DFT results

According to DFT-r2SCAN, ordered Ba₂NCl₀.₅I₀.₅ (C2/m) has a volume of 29.8 Å³/atom.

At the PET-OMat-S+D3(BJ) (machine-learned potential) level, SrAg2SnS4 (I222) shows a volume of 23.2 Å³/atom.

According to DFT-r2SCAN, Pd4Au3In2 (C2/m) has a volume of 16.8 Å³/atom.

At the CHGNet 0.3.0 (machine-learned potential) level, FeBi₂F₈ (C2/m) shows a volume of 15.1 Å³/atom.

At the DFT-PBEsol level, Pd₂Cu₃Ag₂ (Cm) shows a volume of 13.9 Å³/atom.

According to DFT-PBEsol, Ta₂Mo (C2/m) has a volume of 16.8 Å³/atom.

At the DFT-r2SCAN level, TaNbWSi₆ (Fmm2) shows a volume of 14.2 Å³/atom.

According to DFT-HSE06, KNa₂YBr₅Cl (P1) has a volume of 33.1 Å³/atom.

According to DFT-HSE06, ordered InP₀.₅Sb₀.₅ (Cm) has a volume of 30.0 Å³/atom.

According to DFT-r2SCAN, Sc₄Ni₄GaSi₃ (P2/m) has a volume of 14.2 Å³/atom.

At the DFT-PBEsol level, HgGe₂Se₂Te (Cm) shows a volume of 23.7 Å³/atom.

At the PET-OMat-S+D3(BJ) (machine-learned potential) level, ScNbPt2Sn2 (Pmn21) shows a volume of 20.6 Å³/atom.

According to MACE-MPA-0 (machine-learned potential), Cr₃Fe₂Ir₄ (Immm) (remark: not the ground state) has a volume of 13.1 Å³/atom.

According to MACE-MPA-0 (machine-learned potential), TlIn₃ZrTe₄ (P-1) has a volume of 33.2 Å³/atom.

According to DFT-PBEsol, La2Co3Ir (R-3m) has a volume of 16.1 Å³/atom.

At the DFT-r2SCAN level, ordered PbSe₀.₅Te₀.₅ (Pmn2₁) shows a volume of 32.6 Å³/atom.

According to PET-MAD-S 1.6 (machine-learned potential), BaZnP (C2/m) has a volume of 27.7 Å³/atom.

At the r2SCAN+D3(BJ) level, V₂S (P4/nmm) shows a volume of 13.8 Å³/atom.

According to DFT-r2SCAN, Co₃Ga₄ (R-3m) has a volume of 12.7 Å³/atom.

At the DFT-r2SCAN level, ordered Bi₃O₄I₀.₅Cl₀.₅ (I4/mmm) shows a volume of 18.6 Å³/atom.

According to DFT-PBEsol, YIr3Al2 (P6/mmm) has a volume of 16.7 Å³/atom.

According to DFT (LDA), TlCl (Fm-3m) has a volume of 30.2 Å³/atom. Experimentally, TlCl (Pm-3m) has a volume of 29.68 Å³/atom (diffraction).

At the DFT-HSE06 level, ordered Sn₀.₅Ge₀.₅O₂ (Pmmm) shows a volume of 10.7 Å³/atom.

According to vdW-DF3-opt1, Zr₆AlCrO₂ (Amm2) has a volume of 16.5 Å³/atom.

According to r2SCAN+D3(BJ), Ta4C2Se3S (Pm) has a volume of 16.9 Å³/atom.

According to r2SCAN+D3(BJ), ordered AlP₀.₅Sb₀.₅ (I-42d) has a volume of 24.2 Å³/atom.

At the DFT-r2SCAN level, Ir₄PtAl₅ (P4/mmm) shows a volume of 13.6 Å³/atom.

At the DFT-r2SCAN level, YRuCo₂Ga₄ (R-3m) shows a volume of 15.3 Å³/atom.

At the OFR2 level, Pt4Cu2InGa (I4/mmm) shows a volume of 14.6 Å³/atom.

At the SevenNet-0 (machine-learned potential) level, NaAg₃Te₄O₁₄ (C2/m) shows a volume of 13.3 Å³/atom.

At the DFT-r2SCAN level, Ba₈Te₂SeSI₄ (Immm) shows a volume of 40.4 Å³/atom.

According to MACE-MPA-0 (machine-learned potential), MgYPt₂Si₂ (P-3m1) has a volume of 17.5 Å³/atom.